Calculated properties

When PdN₂F₁₄ in I4/m, tetragonal (+1.5% (001) biaxial strain) is calculated with rev-vdW-DF2, the strain energy is 0.294 meV/atom and the mean in-plane stress σ_∥ (positive = tensile) is 0.290 GPa.
We ran PET-MAD-S 1.6+D3(BJ) (machine-learned potential) on Ge₃Cl₈ in F4̄3c, cubic (at a pressure of 4 GPa) and found that its mean atomic volume is 24.2 A^3/atom.
We ran r2SCAN on AlGa₂In₃P₆ in Pm, monoclinic (at a pressure of 6 GPa) and found that its mean atomic volume is 21.4 A^3/atom.
We ran r2SCAN on La3Ni2Ge2 in Immm and found that its near-Fermi-level density of states (DOS, window half-width ≈ 0.2 eV) is 0.760 states/eV per atom.
When BeFe2Si in Fm-3m (on the lattice of CoFe2Si) is calculated with LDA, the near-Fermi-level density of states (DOS, window half-width ≈ 0.2 eV) is 1.090 states/eV per atom, the ⟨v_F⟩ is 3.090 10⁵ m/s, the spin polarization ratio near the Fermi energy is -40.10 % and the maximum local spin moment is 0.503 μB.
We ran HSE06 on NbTa₃Zr₂N₂ in P4mm, tetragonal (+1.6% (001) biaxial strain) and found that its computed E_g is 0.00 eV.
When HgCs₂Se₂ in C2/m, monoclinic is calculated with HSE06, the computed E_g is 2.52 eV. Measurements on HgCs2Se2 (Pbam) find an optical gap of 2.9 eV (powder, diffuse reflectance onset).
When GaAlB₄ in Fddd, orthorhombic is calculated with r2SCAN, the mean atomic volume is 8.9 A^3/atom.